Simulation summary

We ran DFT-r2SCAN on Mg2HfV [P4/nmm] and found that its E<sub>form</sub> is 0.0 eV/atom.

When BaV2F12 [Fd-3] is calculated with r2SCAN0, the E<sub>form</sub> is -3.2 eV/atom.

We ran DFT-r2SCAN on the (201) MnGe surface [P2<sub>1</sub>3] and found that its E<sub>surf</sub> is 1.0 J/m^2.

We ran DFT-HSE06 on CuHfMoS<sub>4</sub> [Imma] and found that its cell volume per atom is 19 A^3/atom.

We ran r2SCAN+rVV10 on Nb<sub>2</sub>SeO<sub>6</sub> [Immm] and found that its cell volume per atom is 17 A^3/atom.

We ran DFT-r2SCAN on ScIn<sub>2</sub>N<sub>3</sub> [P3m1] and found that its mass density is 5.85 g cm⁻³, its signed distance to the hull of all other phases (positive above) is 76 meV/atom, its E<sub>coh</sub> is 4.58 eV/atom and its DOS at the Fermi level is 0.05 per eV per atom.

We ran r2SCAN+rVV10 on ZnSn<sub>2</sub>SiO<sub>5</sub> [P2<sub>1</sub>/c] and found that its E<sub>form</sub> is -1.9 eV/atom.

When ZrO<sub>2</sub> [C2/c] (spin-unpolarized) is calculated with DFT-r2SCAN, the cell volume per atom is 16 A^3/atom. As measured, ZrO2 (P21/c) has a volume of 11.70 Å³/atom (diffraction).

When Ba<sub>6</sub>In<sub>4</sub>NHOF<sub>24</sub> [P1] (start: r²SCAN) is calculated with GW (G0W0@r2SCAN), the theoretical band-gap energy is 5.4 eV.

When Mo<sub>2</sub>MnAlGe<sub>5</sub> [C2] (double counting: fixed, bands: pbesol, kelvin: 600) is calculated with PBEsol+DMFT at 600 K with a fixed double counting, the magnetic-ion share of the DMFT DOS at the gap edge where that share is smaller (0 if gapless or if a wide band sets the gap) is 0.00 %.

We ran DFT-r2SCAN on MnCu<sub>3</sub> [Pm-3m] and found that its shear modulus of elasticity is 53 GPa and its modulus of elasticity is 142 GPa.

We ran DFT-HSE06 on BiNbReO<sub>6</sub> [P2<sub>1</sub>] and found that its theoretical smallest direct gap is 2.32 eV, its mass density is 7.96 g cm⁻³ and its signed distance to the hull of all other phases (positive above) is 92 meV/atom.

When Co<sub>4</sub>As<sub>11</sub>Te [Cm] is calculated with DFT-r2SCAN, the site magnetic moment (max.) is 0.28 Bohr magnetons, the saturation magnetization is 0.04 T, the abs(P(E<sub>F</sub>)) is 89 % and the FM stabilisation energy against the most favourable competing order is 7 meV per magnetic atom.

When Li<sub>2</sub>Mn<sub>4</sub>GeSbN<sub>2</sub> [P4/mmm] is calculated with DFT-r2SCAN, the E<sub>form</sub> is -0.5 eV/atom.

When Na<sub>2</sub>Mg<sub>3</sub>F<sub>8</sub> [C2/m] is calculated with DFT-r2SCAN, the bulk modulus K is 55 GPa.

We ran r2SCAN+rVV10 on FeRuP<sub>3</sub> [Pmn2<sub>1</sub>] and found that its mass density is 6.29 g cm⁻³, its signed distance to the hull of all other phases (positive above) is 33 meV/atom, its E<sub>coh</sub> is 5.03 eV/atom and its DOS at the Fermi level is 0.03 per eV per atom.

We ran DFT-r2SCAN on the (223) surface of HfTi10MnB24 [Cmmm] and found that its E<sub>surf</sub> is 3.1 J/m^2.

When ZrMnFe [Imma] (double counting: fixed, kelvin: 600) is calculated with PBEsol+DMFT at 600 K with a fixed double counting, paramagnetic, the gap in the paramagnetic DMFT spectral function is 0.0 eV, the correlation-induced mass enhancement calculated with DMFT is 2.80, the Sommerfeld coefficient γ per formula unit from DMFT is 47.0 mJ/(mol K²), the long-time local moment from DMFT is 1.80 Bohr magnetons and the DMFT local moment μ<sub>loc</sub> (instantaneous) is 2.64 Bohr magnetons.

We ran DFT-HSE06 on vaterite-type YBO<sub>3</sub> [C2/c] and found that its theoretical smallest direct gap is 7.20 eV.

We ran DFT-r2SCAN on GaMoO4 [C2/m] and found that its bulk modulus K is 243 GPa.

We ran DFT-r2SCAN on Ni<sub>4</sub>Pd<sub>13</sub>Sn<sub>3</sub> [P4/mmm] (remark: the magnetic order is undecided) and found that its net spin moment is 0.0 μB per atom.

When TiO2-II [Pbcn] is calculated with DFT-r2SCAN, the mass density is 4.33 g cm⁻³ and the E<sub>coh</sub> is 6.77 eV/atom. In experiments on it, the density is 4.39 g/cm³ (srilankite). In experiments on TiO2 (rutile, P42/mnm), the cohesive energy is 6.6 eV per atom.

When Cs8TeSe3 [I4/mmm] is calculated with DFT-HSE06, the theoretical smallest direct gap is 2.60 eV.

When ScRuN [Amm2] is calculated with DFT-r2SCAN, the cell volume per atom is 12 A^3/atom.